Simulation summary

[DFT-r2SCAN] C15 ScIr2 (No. 227): E_form = -0.81 eV atom⁻¹ [experimental value: formation enthalpy = -198.9 kJ/mol (powder, direct synthesis calorimetry)]
[VASP (PBEsol)] NbRe (B2) at Re richness 0: average surface energy per unit area = 2.39 J m⁻², work function spread = 261 meV, average surface stress f = 1.02 N/m
[r2SCAN+rVV10] calcium chromium oxide (CaCrO4) (No. 141): theoretical energy gap = 2.57 eV
[DFT-r2SCAN] AgBiW2O8 (I-4): theoretical energy gap = 2.76 eV
[DFT-PBE] La2Os (I4/mmm): E_form = 0.09 eV atom⁻¹
[r2SCAN+rVV10] K3Cu3As2 (R-3m): E_form = -0.38 eV atom⁻¹
[PBE-D3(BJ)] ATS-type SiO2 at 314 K and 3 bar: energy relative to the quartz analog = 10.2 kJ/mol per T
[r2SCAN+rVV10] cubic TlI: average volume per atom = 36.7 Å³ per atom [experimental value: volume = 36.99 Å³/atom (diffraction)]
[DFT-r2SCAN] sodium calcium copper silicide (NaCa2Cu2Si2) (No. 71), (001) surface: E_vac − EF = 2.82 eV
[DFT-r2SCAN] molybdenum manganese phosphide (MoMnP) (No. 62): average volume per atom = 12.7 Å³ per atom
[DFT-r2SCAN] Ce-Ni compound CeNi3 (No. 166) (remark: the magnetic order is undecided): largest atom-resolved magnetic moment = 0.27 Bohr magnetons, net magnetization = 0.03 T, magnitude of the spin polarisation of the Fermi-level density of states = 26 %, min(E_non-FM) − EFM = 1 meV per magnetic atom
[r2SCAN, against HSE06's band edges] yttrium silver telluride (YAgTe2) (No. 113), interstitial hydrogen: defect donor level below the conduction band edge = 0.78 eV, interstitial hydrogen acceptor energy EA − EV = 0.69 eV, ionisation energy of the defect's deepest level with respect to the closer band edge = 0.69 eV
[DFT-r2SCAN] vanadium chromium silicide (VCrSi4) (No. 181): total magnetic moment per atom = 0.17 μB/atom
[DFT-r2SCAN] YRe2 (P63/mmc), (10-10) surface: surface energy per unit area = 2.14 J m⁻²
[DFT-PBE] HO–Si(O)(O)–O–Si–OH dimers at +1% strain: energy cost of strain and steric crowding = -0.26 eV per dimer, ionization potential = 4.91 eV
[DFT-r2SCAN] ordered Ba0.5Sr0.5Pd (211) surface (No. 225): E_vac − EF = 2.49 eV
[DFT-r2SCAN] LaAuPb (F-43m), (111) surface: surface energy per unit area = 1.06 J m⁻²
[our DFT code (LDA, rigid bands)] H/Ge4/H stack (4.5E12 electrons/cm²): band gap change due to the Stark effect = -25 meV, Vg = 0.727 V, capacitive equivalent thickness = 2.31 nm
[DFT-PBE] barium silver germanide (Ba5Ag4Ge4) (No. 71): total magnetic moment per atom = 0.00 μB/atom
[DFT-HSE06] Cu3PS4 (No. 186): theoretical Eg^dir = 1.29 eV
[DFT-r2SCAN] Mn3SnC (Pm-3m): density ρ = 7.16 g/cm3, E_compound − E_competing phases = -27 meV/atom, cohesive energy = 4.21 eV atom⁻¹, DOS(EF) = 0.77 per eV per atom
[r2SCAN+rVV10] ytterbium silicide (Yb8Si11) (No. 44): density ρ = 7.35 g/cm3, E_compound − E_competing phases = 5 meV/atom, cohesive energy = 4.41 eV atom⁻¹, DOS(EF) = 0.80 per eV per atom
[DFT-r2SCAN] SrLaAl4 (Pmma): total magnetic moment per atom = 0.14 μB/atom
[DFT-r2SCAN] Mg2SiO4 (Fddd): E_form = -2.98 eV atom⁻¹ [experimental value: Mg2SiO4 (Pnma): formation enthalpy = -2174 kJ/mol (298 K)]
[DFT-r2SCAN] HeZr6Nb4Ge6 (No. 162), treated as non-magnetic: average volume per atom = 18.0 Å³ per atom
[DFT-r2SCAN] Ca-La-Cu compound CaLaCu4 (No. 191), interstitial hydrogen: binding energy of a single interstitial H atom = 0.45 eV, relaxation volume of one H interstitial = 1.8 Å^3, change in total magnetic moment of the cell on adding one H atom = 0.00 Bohr magnetons
[our DFT code (r2SCAN)] synthetic diamond (C) grown at 1700 °C and containing boron impurities at 10^19.9 per cm³ (remark: an upper limit): common logarithm of the compensating charge per cubic centimetre = 12
[VASP (PBE)] F on Si(111) at −1.2% strain (remark: counted from the hydrogen-terminated face): change in surface stress = -0.380 N/m
[DFT-r2SCAN] sodium rhodium chloride (Na3RhCl6) (No. 163): density ρ = 2.66 g/cm3, E_compound − E_competing phases = 11 meV/atom, cohesive energy = 3.25 eV atom⁻¹
[DFT-PBE] Li-La-Ir compound LiLa2Ir (No. 225): theoretical energy gap = 0.00 eV
[DFT-r2SCAN] BaSn(BO3)2 (No. 148): density ρ = 4.80 g/cm3, E_compound − E_competing phases = -22 meV/atom, cohesive energy = 6.08 eV atom⁻¹
[VASP (PBE, rigid bands)] Cl|Si6|NC at −2% strain with 16×10¹² holes per cm²: band gap change due to the Stark effect = -86 meV, Vg = -2.14 V, capacitive equivalent thickness = 1.69 nm